{"formula": "ScInN2", "sg": "P3m1", "case": "uniaxially strained by -2.4% along [0001]", "xc": "HSE06", "calculated smallest direct gap [eV]": 1.798}
{"formula": "TiRuBr6", "sg": "P-31m", "xc": "HSE06", "calculated smallest direct gap [eV]": 1.582}
{"formula": "KAuCl4", "sg": "P21/c", "case": "+0.8% uniaxial strain along [010]", "xc": "r²SCAN", "calculated smallest direct gap [eV]": 1.646}
{"formula": "C14H4S12", "sg": "P21", "xc": "optB86b-vdW", "calculated smallest direct gap [eV]": 1.257}
{"formula": "ZrSnSe2S2", "sg": "P-4", "case": "pressurized to 1.5 GPa", "xc": "PBEsol", "calculated smallest direct gap [eV]": 0.887}
{"formula": "Cs2CaCd2S4", "sg": "C2/m", "xc": "evGW0@PBEsol", "calculated smallest direct gap [eV]": 3.300}
{"formula": "WPbO4", "sg": "P213", "case": "on the lattice of WSnO4", "xc": "PBEsol", "calculated smallest direct gap [eV]": 4.383, "measured": "unstrained WPbO4 (I41/a): optical gap = 3.8 eV (Urbach fit of room-temperature absorption edge)"}
{"formula": "C16H10HgN4O2", "sg": "P-1", "xc": "vdW-DF-cx", "calculated smallest direct gap [eV]": 1.850}
{"formula": "Zn4SnTe4Se", "sg": "Cm", "xc": "HSEsol", "calculated smallest direct gap [eV]": 1.850}
{"formula": "MoO3", "sg": "Cmcm", "case": "uniaxially strained by +1% along [100]", "xc": "HSE06", "calculated smallest direct gap [eV]": 1.880, "measured": "MoO3 (orthorhombic alpha-MoO3, Pnma): smallest direct gap = 3.2 eV (nanostructure, diffuse reflectance spectroscopy)"}
{"formula": "Be3Hg3SeTe5", "sg": "P3m1", "case": "uniaxially strained by -1% along [0001]", "xc": "r²SCAN", "remark": "doubtful: the gap is so narrow that the bands may be crossed or inverted", "calculated smallest direct gap [eV]": 0.063}
{"formula": "CH5NO2", "sg": "Pc", "case": "pressurized to 2 GPa", "xc": "rVV10", "calculated smallest direct gap [eV]": 4.205}